CuGeO3 (Pnma) / r2SCAN+U / mean atomic volume: 11.3 A^3/atom [expt.: CuGeO3 (Pmma): volume = 11.95 Å³/atom (diffraction)]
In3Se2 (R-3m) / r2SCAN+rVV10 / mean atomic volume: 26.4 A^3/atom
V3AlC2 (P63/mmc) / r2SCAN / mean atomic volume: 10.9 A^3/atom
Ir2Ru (P63/mmc) / r2SCAN+rVV10 / mean atomic volume: 13.9 A^3/atom
elpasolite CrCs2F6K / r2SCAN / mean atomic volume: 18.2 A^3/atom [expt.: volume = 18.25 Å³/atom (diffraction)]
Ag2Cu2Sn (R-3m) / r2SCAN+rVV10 / mean atomic volume: 15.7 A^3/atom
CInTiZr (P63mc) / PBEsol / mean atomic volume: 16.3 A^3/atom
C2Li2ScY (F-43m) / r2SCAN / mean atomic volume: 13.9 A^3/atom